DFT results

Ti2AsF in P4mm by r2SCAN+rVV10 => volume 16.3 Å³ per atom
AlS₃SeV in Cm, #8 by r2SCAN+rVV10 => volume 19.9 Å³ per atom
CuFeO2 in R3c by r2SCAN+U => volume 15.6 Å³ per atom; vs experiment: CuFeO2 (R-3m): volume = 11.41 Å³/atom (diffraction)
LiMnAs in F-43m by r2SCAN+rVV10 => volume 17.8 Å³ per atom; vs experiment: LiMnAs (P4/nmm): volume = 18.72 Å³/atom (diffraction)
Y5AsP3 in R3m by HSE06 => volume 24.9 Å³ per atom
Ge2MoS7 in Pc by r2SCAN+rVV10 => volume 22.6 Å³ per atom
CoN₄VW in P1, #1 by r2SCAN => volume 14.0 Å³ per atom
BiMoSbSe₅ in P1, #1 by r2SCAN+rVV10 => volume 27.3 Å³ per atom
S₂Sb₂Te in Pnma, #62 by r2SCAN+rVV10 => volume 29.4 Å³ per atom
As₂BaCaPt in C2/m, #12, NSP calculation by r2SCAN => volume 25.9 Å³ per atom
GeLi₄S₄ in Pnma, #62 by r2SCAN => volume 18.7 Å³ per atom; vs experiment: volume = 18.59 Å³/atom (diffraction)
FIrS in R3̄, #148 by r2SCAN+rVV10 => volume 15.0 Å³ per atom